Calculated properties

[r2SCAN] Nb4N5 (space group I4/m, tetragonal): fraction of the positive contribution to thermal expansion canceled by modes with negative Grüneisen parameters at 300 K (r2SCAN) = 0.00 %, mean linear thermal expansion coefficient at 300 K within the full quasi-harmonic approximation (r2SCAN) = 7.0 ppm/°C, thermal mismatch stress per kelvin on silicon (r2SCAN thermal expansion) = 2.35 MPa/K
[r2SCAN] CoVAs (space group Pnma, orthorhombic): fraction of the positive contribution to thermal expansion canceled by modes with negative Grüneisen parameters at 300 K (r2SCAN) = 0.00 %, mean linear thermal expansion coefficient at 300 K within the full quasi-harmonic approximation (r2SCAN) = 10.3 ppm/°C
[r2SCAN] PtNb2 (space group P42/mnm, tetragonal): fraction of the positive contribution to thermal expansion canceled by modes with negative Grüneisen parameters at 300 K (r2SCAN) = 0.00 %, mean linear thermal expansion coefficient at 300 K within the full quasi-harmonic approximation (r2SCAN) = 7.4 ppm/°C, thermal mismatch stress per kelvin on silicon (r2SCAN thermal expansion) = 1.78 MPa/K
[r2SCAN] Ni3Gd (space group R-3m, rhombohedral): fraction of the positive contribution to thermal expansion canceled by modes with negative Grüneisen parameters at 300 K (r2SCAN) = 0.00 %, mean linear thermal expansion coefficient at 300 K within the full quasi-harmonic approximation (r2SCAN) = 11.8 ppm/°C
[r2SCAN] kesterite-type ZnAg2GeS4: fraction of the positive contribution to thermal expansion canceled by modes with negative Grüneisen parameters at 300 K (r2SCAN) = 19 %
[r2SCAN] Zr6Fe16Si7 (space group I4/mmm): fraction of the positive contribution to thermal expansion canceled by modes with negative Grüneisen parameters at 300 K (r2SCAN) = 0.00 %, mean linear thermal expansion coefficient at 300 K within the full quasi-harmonic approximation (r2SCAN) = 10.8 ppm/°C
[r2SCAN] AlLaBaO4 (space group P212121, orthorhombic): fraction of the positive contribution to thermal expansion canceled by modes with negative Grüneisen parameters at 300 K (r2SCAN) = 0.00 %, mean linear thermal expansion coefficient at 300 K within the full quasi-harmonic approximation (r2SCAN) = 11.5 ppm/°C, absolute difference between the r2SCAN mean linear thermal expansion coefficient from 300 to 1000 K and 5 × 10⁻⁶/K = 6.87 ppm/°C
[r2SCAN+rVV10] Bi2PbTe4 (space group R-3m, rhombohedral): fraction of the positive contribution to thermal expansion canceled by modes with negative Grüneisen parameters at 300 K (r2SCAN) = 0.00 %, minimum eigenvalue of the thermal expansion tensor at T = 300 K calculated with r2SCAN = 13.6 ppm/°C, largest principal value of the r²SCAN thermal expansion tensor at 300 K = 18.1 ppm/°C
[r2SCAN] Rh5ThP2 (space group Immm, orthorhombic): fraction of the positive contribution to thermal expansion canceled by modes with negative Grüneisen parameters at 300 K (r2SCAN) = 0.00 %, mean linear thermal expansion coefficient at 300 K within the full quasi-harmonic approximation (r2SCAN) = 10.6 ppm/°C
[r2SCAN] BeLu2C2 (space group I4/mmm, tetragonal): fraction of the positive contribution to thermal expansion canceled by modes with negative Grüneisen parameters at 300 K (r2SCAN) = 5 %, mean linear thermal expansion coefficient at 300 K within the full quasi-harmonic approximation (r2SCAN) = 6.9 ppm/°C
[r2SCAN] triclinic CaSi2O5: fraction of the positive contribution to thermal expansion canceled by modes with negative Grüneisen parameters at 300 K (r2SCAN) = 0.00 %, mean linear thermal expansion coefficient at 300 K within the full quasi-harmonic approximation (r2SCAN) = 8.5 ppm/°C, Young's modulus × (r2SCAN average linear CTE at 300 K)² = 14.1 J/(m³ K²)
[r2SCAN] ZrHf2Si2 (space group P4/mbm, tetragonal): fraction of the positive contribution to thermal expansion canceled by modes with negative Grüneisen parameters at 300 K (r2SCAN) = 0.00 %, mean linear thermal expansion coefficient at 300 K within the full quasi-harmonic approximation (r2SCAN) = 7.4 ppm/°C, thermal pressure slope ΔPth/ΔT from 300 to 1000 K (r2SCAN) = 3.30 MPa/K
[r2SCAN] rock-salt TiN (space group Fm-3m, cubic): fraction of the positive contribution to thermal expansion canceled by modes with negative Grüneisen parameters at 300 K (r2SCAN) = 0.00 %, mean linear thermal expansion coefficient at 300 K within the full quasi-harmonic approximation (r2SCAN) = 7.2 ppm/°C [measured: linear thermal expansion coefficient = 9.4 10⁻⁶/K (B1-NaCl)]
[r2SCAN] NaGe2N3 (space group Cmc21, orthorhombic): fraction of the positive contribution to thermal expansion canceled by modes with negative Grüneisen parameters at 300 K (r2SCAN) = 1 %, mean linear thermal expansion coefficient at 300 K within the full quasi-harmonic approximation (r2SCAN) = 5.6 ppm/°C, adiabatic-to-isothermal elastic relaxation strength at 300 K with the r2SCAN meta-GGA = 5.05 parts per thousand
[r2SCAN] Ru3Mo (space group P-6m2, hexagonal): fraction of the positive contribution to thermal expansion canceled by modes with negative Grüneisen parameters at 300 K (r2SCAN) = 0.00 %, mean linear thermal expansion coefficient at 300 K within the full quasi-harmonic approximation (r2SCAN) = 7.5 ppm/°C, Young's modulus × (r2SCAN average linear CTE at 300 K)² = 20.0 J/(m³ K²)
[r2SCAN] Be2SnSiP4 (space group I-4): fraction of the positive contribution to thermal expansion canceled by modes with negative Grüneisen parameters at 300 K (r2SCAN) = 4 %, mean linear thermal expansion coefficient at 300 K within the full quasi-harmonic approximation (r2SCAN) = 5.0 ppm/°C, largest principal value of the r²SCAN thermal expansion tensor at 300 K = 5.3 ppm/°C, minimum eigenvalue of the thermal expansion tensor at T = 300 K calculated with r2SCAN = 4.8 ppm/°C, thermal expansion coefficient along the axis of lowest expansion at 300 K calculated with r2SCAN = 4.8 ppm/°C
[r2SCAN] GaNi2O4 (space group Fd-3m, cubic): fraction of the positive contribution to thermal expansion canceled by modes with negative Grüneisen parameters at 300 K (r2SCAN) = 0.00 %, mean linear thermal expansion coefficient at 300 K within the full quasi-harmonic approximation (r2SCAN) = 5.6 ppm/°C, mismatch between the r2SCAN average linear thermal expansion coefficient over 300–1000 K and 11 × 10⁻⁶/K = 4.22 ppm/°C
[r2SCAN] TlIr2Sm5 (space group I4/mcm, tetragonal): fraction of the positive contribution to thermal expansion canceled by modes with negative Grüneisen parameters at 300 K (r2SCAN) = 0.00 %, mean linear thermal expansion coefficient at 300 K within the full quasi-harmonic approximation (r2SCAN) = 14.9 ppm/°C
[r2SCAN] Nb3Te4 (space group P63/m, hexagonal): fraction of the positive contribution to thermal expansion canceled by modes with negative Grüneisen parameters at 300 K (r2SCAN) = 0.00 %, mean linear thermal expansion coefficient at 300 K within the full quasi-harmonic approximation (r2SCAN) = 10.8 ppm/°C, mean linear CTE mismatch with 21 × 10⁻⁶/K at 300 K (r2SCAN) = 10.8 ppm/°C
[r2SCAN] SnCu2BaSe4 (space group Ama2, orthorhombic): fraction of the positive contribution to thermal expansion canceled by modes with negative Grüneisen parameters at 300 K (r2SCAN) = 0.00 %, mean linear thermal expansion coefficient at 300 K within the full quasi-harmonic approximation (r2SCAN) = 16.6 ppm/°C, largest principal value of the r²SCAN thermal expansion tensor at 300 K = 18.0 ppm/°C, minimum eigenvalue of the thermal expansion tensor at T = 300 K calculated with r2SCAN = 10.1 ppm/°C, thermal expansion coefficient along the axis of lowest expansion at 300 K calculated with r2SCAN = 10.1 ppm/°C
[r2SCAN] clinopyroxene MgGeO3: fraction of the positive contribution to thermal expansion canceled by modes with negative Grüneisen parameters at 300 K (r2SCAN) = 0.00 %, mean linear thermal expansion coefficient at 300 K within the full quasi-harmonic approximation (r2SCAN) = 8.3 ppm/°C, largest principal value of the r²SCAN thermal expansion tensor at 300 K = 11.5 ppm/°C, minimum eigenvalue of the thermal expansion tensor at T = 300 K calculated with r2SCAN = 1.9 ppm/°C, thermal expansion coefficient along the axis of lowest expansion at 300 K calculated with r2SCAN = 1.9 ppm/°C [measured: MgGeO3 (R-3): linear thermal expansion coefficient = 7.77 10⁻⁶/K (333 K, X-ray powder diffraction)]
[r2SCAN] Ba2YMn3O7 (space group Pmmm): fraction of the positive contribution to thermal expansion canceled by modes with negative Grüneisen parameters at 300 K (r2SCAN) = 0.00 %, mean linear thermal expansion coefficient at 300 K within the full quasi-harmonic approximation (r2SCAN) = 13.3 ppm/°C, Young's modulus × (r2SCAN average linear CTE at 300 K)² = 28.5 J/(m³ K²)
[r2SCAN] La2RuRh4B4 (space group Fmmm): fraction of the positive contribution to thermal expansion canceled by modes with negative Grüneisen parameters at 300 K (r2SCAN) = 0.00 %, mean linear thermal expansion coefficient at 300 K within the full quasi-harmonic approximation (r2SCAN) = 7.8 ppm/°C, thermal mismatch stress per kelvin on silicon (r2SCAN thermal expansion) = 1.71 MPa/K
[r2SCAN] chalcopyrite MgGeP2: fraction of the positive contribution to thermal expansion canceled by modes with negative Grüneisen parameters at 300 K (r2SCAN) = 23 %, mean linear thermal expansion coefficient at 300 K within the full quasi-harmonic approximation (r2SCAN) = 4.8 ppm/°C, largest principal value of the r²SCAN thermal expansion tensor at 300 K = 6.9 ppm/°C, minimum eigenvalue of the thermal expansion tensor at T = 300 K calculated with r2SCAN = 0.3 ppm/°C, thermal expansion coefficient along the axis of lowest expansion at 300 K calculated with r2SCAN = 0.3 ppm/°C